compound  symmetry  case  theory  remark  result  observed
Cd4SeTe3  I-42m  -  MACE-MPA-0 (machine-learned potential)  -  volume 35.0 Å³/atom  -
rhombohedral potassium metaniobate  -  -  GGA-PBE  -  volume 13.4 Å³/atom  KNbO3 (P4mm): volume 12.98 Å³/atom (diffraction)
GeVCSn  P3m1  -  PET-OMat-S (machine-learned potential)  -  formation energy 0.65 eV/atom  -
moissanite-6H (carborundum)  -  P63mc symmetry prior to optimization  LDA  -  formation energy -0.27 eV/atom  formation enthalpy -65.2 kJ/mol (6H, 298 K)
lead(II) titanate (PbTiO3)  P4mm  -  GGA-PBE  doubtful: it relaxed to a cell whose proportions differ from the given one's by over 8%  energy relative to the Pm-3m structure -43.03 meV/atom  -
Ge2InGaTe5  P3m1  -  r2SCAN+rVV10  -  density of states within about 0.2 eV of the Fermi level 0.284 states/eV per atom  -
silicon(IV) oxide (SiO2)  P1  +1% (001) biaxial strain  GGA-PBEsol  doubtful  hole mass (harmonic mean over directions) 4.667 m_e  -
ordered Sn0.5Ge0.5S2  P-3m1  -  rev-vdW-DF2  -  lattice constant a 3.563 Å; lattice constant c 11.68 Å; density 4.135 g/cm³; mean distance to the nearest neighbour 2.515 Å; shortest distance from S to its first shell of neighbours 2.470 Å; longest distance from S to its first shell of neighbours 2.561 Å  -